r2SCAN gives MoRu2Be20 (Fd-3m) an incompressibility of 145 GPa.

r2SCAN gives Co2MnCrO6(OH)2 (P1) an incompressibility of 224 GPa.

r²SCAN+U gives CoBO3 (P63/m) an incompressibility of 100 GPa.

r²SCAN+rVV10 predicts that SnBr4 (P21/c) has an incompressibility of 8 GPa.

r2SCAN gives epsilon-iron monosilicide (P213) (nonmagnetic calculation) an incompressibility of 244 GPa. As measured, FeSi (B20, P213) has a bulk modulus of 172 GPa (powder, X-ray diffraction in multianvil apparatus).

r2SCAN gives BaPtSb (Pnma) an incompressibility of 66 GPa.

r²SCAN+rVV10 predicts that Bi2Cd2Zr3S11 (P-3m1) has an incompressibility of 39 GPa.

r2SCAN predicts that LiBiPd2O4 (P4/nmm) has an incompressibility of 84 GPa.

r²SCAN+rVV10 gives Pb3O4 (Pbam) an incompressibility of 54 GPa.

r2SCAN gives VRuRhZn (P4/nmm) an incompressibility of 242 GPa.

PBE predicts that ditantalum nitride (Ta2N) (Pnnm) has an incompressibility of 280 GPa. In the lab, Ta2N (phase not stated) shows a bulk modulus of 360 GPa.

r2SCAN predicts that Nb2NiB2H (P4/mbm) has an incompressibility of 262 GPa.